Simulation summary

We ran DFT-r2SCAN on Y3Pt4Si4 (space group Immm, no. 71) and found that its calculated band gap is 0.0 eV.
We ran DFT-r2SCAN on MnNi6AlH (space group F-43m, no. 216) and found that its calculated band gap is 0.0 eV.
When CsAg3HgTe3 (space group Cmme, no. 67) is calculated with r²SCAN+rVV10, the calculated band gap is 0.0 eV.
We ran DFT-r2SCAN on C15 ZrV2 (space group Fd-3m, no. 227) and found that its calculated band gap is 0.0 eV. Measurements on ZrV2 (Fd-3m) find a band gap of 0 eV (a metal, no gap).
When B1 barium oxide is calculated with evGW0, the calculated band gap is 4.1 eV. In experiments on BaO (Fm-3m), the band gap is 3.95 eV.
When FeI3 (space group R-3c) is calculated with r²SCAN+U, the calculated band gap is 0.5 eV.
We ran DFT-HSE06 on CuPS (space group Pnma, no. 62) and found that its calculated band gap is 0.6 eV.
We ran DFT-PBEsol on Mg3Pt4Zn (space group P4/mmm) and found that its calculated band gap is 0.0 eV.
When Bi2F9 (space group R-3, no. 148) is calculated with DFT-HSE06, the calculated band gap is 4.6 eV.
When LuIr3Be2 (space group P6/mmm, no. 191) is calculated with DFT-r2SCAN, the calculated band gap is 0.0 eV.
We ran DFT-HSE06 on antifluorite sodium sulphide (space group Fm-3m, no. 225) and found that its calculated band gap is 3.6 eV.
We ran r²SCAN+U+rVV10 on CaCrF5 (space group C2/c, no. 15) and found that its calculated band gap is 3.4 eV.
We ran DFT-HSE06 on Au3TaS4 (space group P-43m, no. 215) and found that its calculated band gap is 1.3 eV.
We ran DFT-HSE06 on Mg3TeSe2 (space group Imm2, no. 44) and found that its calculated band gap is 3.0 eV.
When LuSbF6 (space group Cm, no. 8) is calculated with PBE0, the calculated band gap is 6.7 eV.
When Ac2O2(NO3)I (space group Pc, no. 7) (no spin) is calculated with r²SCAN+rVV10, the calculated band gap is 2.6 eV.
When BiMnO3 (bismuth manganite) (space group C2/c, no. 15) is calculated with r²SCAN+U, the calculated band gap is 0.3 eV. Measurements on BiMnO3 (C2/c) find a band gap of 0.9 eV (monoclinic distorted perovskite, powder, soft X-ray emission and absorption).
When Ni2BeH (space group I-4m2) is calculated with DFT-r2SCAN, the calculated band gap is 0.0 eV.
We ran DFT-HSE06 on MgHgTe2 (space group Pmc21) and found that its calculated band gap is 1.5 eV.
When Ba6Pb2AsH (space group Fm-3m) is calculated with DFT-HSE06, the calculated band gap is 0.0 eV.
When Co3Fe8O16 (space group P2) is calculated with r²SCAN+U, the calculated band gap is 1.1 eV.
We ran r²SCAN+rVV10 on AgNCl (space group Fddd) and found that its calculated band gap is 2.5 eV.
We ran DFT-PBE on CsFeO2 (space group P41212, no. 92) and found that its calculated band gap is 1.8 eV.
We ran an optimally tuned hybrid with spin-orbit coupling on vacancy-ordered double perovskite cesium hexabromostannate (space group Fm-3m, no. 225) and found that its calculated band gap is 3.5 eV.
When K3NiSiO5 (space group Pc) is calculated with DFT-r2SCAN, the calculated band gap is 0.9 eV.
We ran DFT-HSE06 on Lu4P2S3 (space group Cm, no. 8) and found that its calculated band gap is 0.9 eV.
When cubic potassium antimonide is calculated with r²SCAN+rVV10, the calculated band gap is 1.4 eV. Experiment gives it a band gap of 1.4 eV (cubic, p-type).
When NdAlH6 (space group R-3m, no. 166) is calculated with DFT-HSE06 (remark: 4f levels left out), the calculated band gap is 3.0 eV.
When LiPbOCl (space group C2/m, no. 12) is calculated with an optimally tuned hybrid with spin-orbit coupling, the calculated band gap is 4.7 eV.
When LiBiS2 (space group I41/amd, no. 141) is calculated with HSE06+D3, the calculated band gap is 1.0 eV.
When α-quartz silica is calculated with GW (G0W0 from r²SCAN), the calculated band gap is 9.8 eV. Experiment gives SiO2 (P3221) a band gap of 8.9 eV (α-quartz).
We ran DFT-r2SCAN on perovskite sodium manganese trifluoride and found that its calculated band gap is 3.1 eV.